First-principles data

Within PET-MAD-S 1.6 (machine-learned potential), InGaPAs (space group R3m) is found to have an energy of formation of -0.36 eV/atom.

Within PBEsol, In₂GaAl₂As₅ (space group R3m, No. 160) is found to have an energy of formation of -0.29 eV/atom.

CdInGaS₄ (space group Ama2, No. 40) was studied in r2SCAN+D3(BJ) (remark: doubtful: it includes the strain energy of another functional's geometry), where its energy of formation equals -0.85 eV/atom.

chalcopyrite zinc tin diarsenide was studied in rSCAN (remark: doubtful: it includes the strain energy of another functional's geometry), where its energy of formation equals -0.27 eV/atom. Measurements on ZnSnAs2 (I-42d) find a formation enthalpy of -58.6 kJ/mol.

Within r2SCAN, tetragonal yttrium oxide chloride (remark: doubtful: it includes the strain energy of another functional's geometry) is found to have an energy of formation of -3.45 eV/atom. In the lab, it shows a formation enthalpy of -1005 kJ/mol, or -3.472 eV/atom (powder, 298 K, solution calorimetry in 4 N HCl).

Within r2SCAN+D3(BJ), rock-salt baria (remark: doubtful: it includes the strain energy of another functional's geometry) is found to have an energy of formation of -2.76 eV/atom. Measurements on it find a formation enthalpy of -558 kJ/mol, or -2.89 eV/atom (298 K).

B4PN3 (space group P-43m) was studied in PBEsol (remark: doubtful: it includes the strain energy of another functional's geometry), where its energy of formation equals -0.66 eV/atom.

A free-standing 2D crystal of Mo₃WP₄Br₄ was studied in PBE, where its energy of formation equals -0.14 eV/atom.

Li₄BaN₂ (space group I4₁/amd, No. 141) was studied in PET-OMat-S (machine-learned potential), where its energy of formation equals -0.44 eV/atom.

r-TiAl₂ was studied in PBE (remark: doubtful: it includes the strain energy of another functional's geometry), where its energy of formation equals -0.44 eV/atom.

La₂HfTiO₇ (space group Imma, No. 74) was studied in PBE, where its energy of formation equals -3.43 eV/atom.

ScGaAl2N4 (space group Pm) was studied in LDA, where its energy of formation equals -1.50 eV/atom.

Within SevenNet-0 (machine-learned potential), a sheet of W3Se4S2 is found to have an energy of formation of -0.72 eV/atom.

Lu2In3N5 (space group Immm) was studied in optB88-vdW (remark: doubtful: it includes the strain energy of another functional's geometry), where its energy of formation equals -0.86 eV/atom.

PdPtAs₄ (space group P2₁/c, No. 14) was studied in PBEsol, where its energy of formation equals -0.44 eV/atom.

Within PET-OMat-S+D3(BJ) (machine-learned potential), a free-standing 2D crystal of BiSb₃Se₂Te₄ (space group Pm, No. 6) (1-layer) is found to have an energy of formation of -0.11 eV/atom.

Ba2AgAuBi2 (space group P-6m2) was studied in SevenNet-0 (machine-learned potential), where its energy of formation equals -0.76 eV/atom.

Within PET-OMAD-S+D3(BJ) (machine-learned potential), Sb₆SeTe₈ (space group Cm, No. 8) is found to have an energy of formation of -0.13 eV/atom.

Ti2SiGe (space group Pmn21) was studied in PBEsol, where its energy of formation equals -0.75 eV/atom.

InScGa₂O₆ (space group R3, No. 146) was studied in PBE (remark: doubtful: it includes the strain energy of another functional's geometry), where its energy of formation equals -2.13 eV/atom.

YNi₂Si₂ (space group I4/mmm, No. 139) was studied in PBE, where its energy of formation equals -0.86 eV/atom.

SnSi₃C₄ (space group P-43m, No. 215) was studied in r2SCAN, where its energy of formation equals 0.01 eV/atom.

K₄ZnAs₂ (space group R-3m, No. 166) was studied in r2SCAN, where its energy of formation equals -0.59 eV/atom.

Within r2SCAN+rVV10, CaCu5-type SrPt₅ (remark: doubtful: it includes the strain energy of another functional's geometry) is found to have an energy of formation of -0.58 eV/atom.